DFT (PBEsol) gives face-centered cubic Ni an elastic tensor component C12 of 184.0 GPa, an elastic tensor component C44 of 149.4 GPa and a maximum atom-resolved spin moment of 0.628 μB. Experimentally, Ni (Fm-3m) has a C12 of 147.3 GPa (cubic, single crystal, 298 K), a C44 of 124.7 GPa (cubic, single crystal, 298 K) and an ordered moment of 0.6 μB (fcc, for Ni, 0 K, neutron diffraction).

DFT (PBEsol) gives Co in Fm-3m an elastic tensor component C12 of 192.9 GPa, an elastic tensor component C44 of 162.7 GPa, a maximum atom-resolved spin moment of 1.612 μB, a ν (Hill average) of 0.293, a polycrystalline longitudinal sound velocity of 6.424 km/s and a transverse elastic wave velocity in the polycrystal of 3.475 km/s. In experiments on it, the C12 is 160 GPa (298 K), the C44 is 92 GPa (298 K) and the Poisson's ratio is 0.337 (β (fcc), 298 K). In experiments on Co (P63/mmc), the transverse speed of sound is 3.04 km/s (polycrystal). In experiments on Co (cubic close-packed (fcc), nanocrystalline, Fm-3m), the ordered moment is 1.8 μB (film, 21.6 nm, for Co, 300 K, SQUID magnetometry). In experiments on Co (fcc + hcp), the longitudinal speed of sound is 5.749 km/s (polycrystal, cast, mixed 33% fcc and 67% hcp).